DFT results

crystal  symmetry  theory  atomic volume [Å³/atom]  expt.
SbSiSe3  R-3  r2SCAN+rVV10  26.4  -
orthorhombic silver sulfide  P2₁2₁2  r2SCAN+rVV10  20.1  Ag2S (P21/c): volume = 18.93 Å³/atom (diffraction)
orthorhombic NaMnVO₄  Pnma  r2SCAN+U  12.4  volume = 12.49 Å³/atom (293 K, diffraction)
monoclinic TaVO₄  C2/m  r2SCAN+U  12.8  -
rhombohedral Sr₃Zr₂Nb₂O₁₂  R-3m  r²SCAN  14.0  -
tetragonal PZT 50/50  P4mm  r²SCAN  13.8  -
La6Ge3S14  P3  r²SCAN  24.0  -
rhombohedral MgZrN₂  R-3m  r²SCAN  11.5  -